crystal, symmetry, system, expt., functional, remark, result
ScGaAlN3, "I4mm, #107", -, -, r²SCAN, without LO-TO splitting, ω_max(Γ) 743 cm-1
ScAl4Sb4P, "I-4, #82", -, -, GGA-PBEsol, -, v_t (polycrystal) 2.081 km/s; θ_D from the mean sound velocity 229.3 K
ordered Mg0.4Zn0.6Se, "I-4m2, #119", -, -, WC, -, cell volume per atom 23.9 Å³ per atom
Mn3GaN, "P4/mmm, #123", -, "Mn3GaN (cubic, Pm-3m): ordered moment 2.34 μB (for Mn, 4.2 K)", optB88-vdW, not the ground state, N(E) within ~0.4 eV of E_F 0.966 states/eV per atom; highest spin magnetic moment among all atomic sites 1.612 Bohr magnetons
AlInSbBi, "Pmm2, #25", (010) plane strained biaxially by -2.4%, -, vdW-DF2, -, energy difference ΔE with respect to the unstrained lattice 8.711 meV atom⁻¹; ⟨σ_∥⟩ (tension positive) -1.474 GPa
SrCaAu2Zn, "Imm2, #44", "+2% [001] uniaxial strain, lateral dimensions fixed", -, HSE06, without LO-TO splitting, ω_max(Γ) 148 cm-1
BTaO4, F-43m, -, -, HSE06, -, lowest zone-center optical phonon frequency (negative if imaginary) 40.36 cm-1
ZrNbTi2Si4, "Pm, #6", -, -, r²SCAN, -, N(E) within ~0.2 eV of E_F 0.443 states/eV per atom
RbLiZnF6, P312, on the lattice of RbLiHgF6, -, vdW-DF-C09, -, lowest zone-center optical phonon frequency (negative if imaginary) 60.89 cm-1
NaRa2O6Br, "Fm-3m, #225", -, -, optB88-vdW, without LO-TO splitting, ω_max(Γ) 580 cm-1
MgLu3C, Pm-3m, -, -, LAK, -, cell volume per atom 23.0 Å³ per atom
SnPb2CGe2, "I-4m2, #119", -, -, GAM, -, formation energy 0.79 eV atom⁻¹
RbAgGaF5, "Pmmm, #47", -, -, HSE06, -, calculated minimum direct band gap 5.199 eV
LaNbO4, "P2/c, #13", in the unit cell of LuNbO4, "unstrained LaNbO4 (monoclinic fergusonite, C2/c): band gap 4.35 eV (powder, UV-vis diffuse reflectance)", DD-r2SCANH, -, calculated minimum direct band gap 6.119 eV
CuAl3, "P-3m1, #164", -, -, r²SCAN, -, "bulk resistivity × MFP, basal plane 7.920 10⁻¹⁶ Ω m²; out-of-plane (c-axis) ρλ product 6.953 10⁻¹⁶ Ω m²"
BiSbSe2Te, "P21/m, #11", P = 3 GPa, "BiSbSe2Te (alloy, R-3m) at ambient pressure: highest zone-centre phonon 186.6 cm⁻¹ (5 K, Raman)", r2SCAN+D3(BJ), without LO-TO splitting, ω_max(Γ) 194 cm-1
Al3Cu2Ni, "Imma, #74", -, -, r²SCAN, -, formation energy -0.30 eV atom⁻¹
VNbC2, "I41/amd, #141", -, -, BEEF-vdW, -, formation energy -0.47 eV atom⁻¹
BAl3P3As, "Pmm2, #25", -, -, mBJ, -, calculated minimum direct band gap 1.556 eV
SrZn2GeP, I4mm, -, -, LDA, -, calculated band-gap energy 0.00 eV
CuC2N2S2, "P-1, #2", -, -, TASK, not the ground state, total magnetic moment per atom 0.14 Bohr magnetons per atom
NaAgGa2Te4, "I-4, #82", (001) plane strained biaxially by -1.5%, -, WC, -, cell volume per atom 31.5 Å³ per atom
TiRh4Al3, "P4/mmm, #123", -, -, PET-OMat-S (machine-learned potential), -, stiffness matrix element C44 98.90 GPa; isotropic Poisson ratio (VRH) 0.330; longitudinal wave speed c_L in a polycrystal 5.952 km/s; v_t (polycrystal) 3.000 km/s; θ_D from the mean sound velocity 416.3 K
HgO, P3221, +2.4% uniaxial strain along [0001], -, LDA, -, lowest zone-center optical phonon frequency (negative if imaginary) 35.48 cm-1